Simulation summary

We ran revPBE+D3 on ZrSi₂ (zirconium disilicide) [Cmcm, no. 63] and found that its formation energy is -0.84 eV/atom. In the lab, it shows a formation enthalpy of -159.41 kJ/mol (298 K).

When hexagonal Pd₂Ge is calculated with revTPSS, the formation energy is -0.61 eV/atom.

When TiMn2 [P63/mmc] is calculated with revPBE, the formation energy is -0.25 eV/atom. Experimentally, it has a formation enthalpy of -0.2997 eV/atom (298 K, drop calorimetry).

We ran optB88-vdW on SnNb2O6 [C2/c] and found that its formation energy is -2.64 eV/atom.

We ran B3LYP on alpha-quartz-type gallium orthoarsenate [P3₁21, no. 152] and found that its formation energy is -1.60 eV/atom. Experimentally, it has a formation enthalpy of -240.6 kcal/mol, or -1.739 eV/atom (298 K).

We ran GGA-PBE on hexagonal lanthanum oxysulfide and found that its formation energy is -3.16 eV/atom. In experiments on La2O2S (P-3m1), the formation enthalpy is -1724 kJ/mol (powder, average of compiled experimental values).

We ran PBE+D3 on KOH (potassium hydroxide) [P2₁/c, no. 14] and found that its formation energy is -1.42 eV/atom. Measurements on KOH (monoclinic, P21/m) find a formation enthalpy of -424.7 kJ/mol (298.15 K).

We ran vdW-DF2 on Ti₂Na₂As₂O [I4/mmm, no. 139] and found that its formation energy is -1.33 eV/atom.